With revPBE, we obtain for orthorhombic WSiGe [#59] a density of states within about 0.4 eV of the Fermi energy of 0.212 states/eV per atom. With GGA-PBEsol, we obtain for 211 MAX phase Zr2AlC a density of states within about 0.4 eV of the Fermi energy of 0.411 states/eV per atom. Calculations on orthorhombic VSnO4 [#65] with GGA-PBEsol yield a density of states within about 0.4 eV of the Fermi energy of 0.346 states/eV per atom, a spin polarization near EF of 97.82 % and a largest local spin magnetic moment μ_spin of 1.000 Bohr magnetons. Calculations on a Zr_Hf center in cubic Hf3InN4 [#221] (1-in-24 replacement) with GGA-PBE (remark: doubtful) yield a density of states within about 0.4 eV of the Fermi energy of 0.346 states/eV per atom. Calculations on a Bi_Ge center (site 3 of 6) in monoclinic Sc5Ta5Ge6 [#6] (16.7% Bi doping) with r²SCAN yield a density of states within about 0.4 eV of the Fermi energy of 0.634 states/eV per atom. Calculations on Bi substituting for S (next to 3 Nb) in HfNbS4 [P-3m1] (6.25% Bi) with r2SCAN+D3(BJ) yield a density of states within about 0.4 eV of the Fermi energy of 0.318 states/eV per atom. In experiments on Mn2Sb (P4/nmm), the ordered moment is 2.13 μB (single crystal, for Mn, single-crystal neutron diffraction extrapolated to 0 K). Calculations on Cu2Sb-type dimanganese antimonide with optB88-vdW (remark: not the ground state) yield a density of states within about 0.4 eV of the Fermi energy of 0.899 states/eV per atom, a spin polarization near EF of -25.47 % and a largest local spin magnetic moment μ_spin of 3.645 Bohr magnetons. With PBE+D3(BJ), we obtain for a Bi_Se center (site 2 of 3) in trigonal NbWSSe3 [#156] (8.33% Bi doping) (remark: doubtful) a density of states within about 0.4 eV of the Fermi energy of 0.504 states/eV per atom.